Computed values

[PET-OMAD-S+D3(BJ) (machine-learned potential)] YSc2N3 (I4/mmm, #139): G_H = 153.6 GPa, Young's modulus (Voigt–Reuss–Hill average) = 363.9 GPa, elastic tensor component C11 = 395.5 GPa, elastic tensor component C12 = 105.8 GPa, elastic tensor component C13 = 77.98 GPa, elastic tensor component C33 = 417.6 GPa
[PET-MAD-S 1.6 (machine-learned potential)] Ti2HfCN2 (Imm2, #44): G_H = 160.7 GPa, Young's modulus (Voigt–Reuss–Hill average) = 395.3 GPa
[r2SCAN+D4] rock-salt CdS (Fm-3m, #225): G_H = 37.16 GPa, Young's modulus (Voigt–Reuss–Hill average) = 97.42 GPa, elastic tensor component C11 = 139.4 GPa, elastic tensor component C12 = 58.98 GPa, elastic tensor component C44 = 35.25 GPa, Voigt-Reuss-Hill Poisson ratio ν_VRH = 0.311; vs measured: CdS (P63mc): Young's modulus 42 GPa, Poisson's ratio 0.364 (isotropic average of measured elastic constants); CdS (hexagonal, P63mc): shear modulus 15 GPa (293 K, polycrystal average from single-crystal data)
[PET-OMat-S (machine-learned potential)] Pt3IrSi4 (Cm, #8): G_H = 81.23 GPa, Young's modulus (Voigt–Reuss–Hill average) = 213.2 GPa, highest Γ-point phonon frequency of the simulation cell = 421.7 cm^-1, Voigt-Reuss-Hill Poisson ratio ν_VRH = 0.312, longitudinal wave speed c_L in a polycrystal = 4.923 km/s, aggregate shear-wave velocity V_S = 2.574 km/s